Computed values

| compound | space group | system | experiment | method | remark | result |
|---|---|---|---|---|---|---|
| ordered In$_{0.5}$Ga$_{0.5}$P$_{0.5}$As$_{0.5}$ | P3m1, no. 156 | - | - | DFT (PBE) | - | B$_{0}$ 58 GPa |
| Mn$_{2}$La$_{2}$I | P-6m2, no. 187 | - | - | DFT (PBEsol) | - | density of electronic states g(E) within roughly 0.2 eV on either side of the Fermi level 1.100 states/eV per atom |
| PdPtMg$_{2}$ | Fm-3m, no. 225 | -0.5% axial strain in the [111] direction | - | SevenNet-l3i5 (machine-learned potential) | - | E$_{strain}$ 0.141 meV/atom; uniaxial stress σ (positive in tension) -0.572 GPa |
| PbZnCdGeO$_{6}$ | R3, no. 146 | - | - | HSE06@PBE | - | calculated E$_{g}$ 1.99 eV |
| PbSnSSe | R3m | -1% biaxial strain in the (0001) plane | - | DFT (PBEsol) | - | E$_{strain}$ 1.425 meV/atom; average in-plane stress (σ$_{xx}$ + σ$_{yy}$)/2 (tensile > 0) -0.809 GPa |
| β-elemental tin | - | -1.6% axial strain in the [110] direction | unstrained Sn (I41/amd): volume 27.05 Å³/atom (diffraction) | PBE+D3(BJ) | - | atomic volume 26.8 Å3/atom |
| Ni$_{2}$CuO$_{3}$ | C2/m, no. 12 | - | - | DFT-LDA | - | total magnetic moment per atom 0.05 μB per atom |
| Ni$_{2}$PdFe$_{3}$ | C2/m, no. 12 | (001) plane strained biaxially by +2% | - | EAM (force field) | - | atomic volume 12.3 Å3/atom |
| ordered Ba$_{0.5}$Ca$_{0.5}$ZrO$_{3}$ | Pmm2, no. 25 | - | - | r2SCAN meta-GGA | doubtful: it includes the strain energy of another functional's geometry | formation energy per atom -3.56 eV/atom |
| beta-chromium heminitride | - | - | - | PW91 | - | density of electronic states g(E) within roughly 0.2 eV on either side of the Fermi level 0.997 states/eV per atom |
| ordered GaP$_{0.2}$Sb$_{0.8}$ | I-4, no. 82 | - | - | HSE06@PBE | - | calculated E$_{g}$ 1.02 eV |
| Sn$_{2}$CuAg$_{5}$ | P2$_{1}$/m, no. 11 | -1.2% axial strain in the [001] direction | - | r2SCAN meta-GGA | - | density of electronic states g(E) within roughly 0.4 eV on either side of the Fermi level 0.240 states/eV per atom |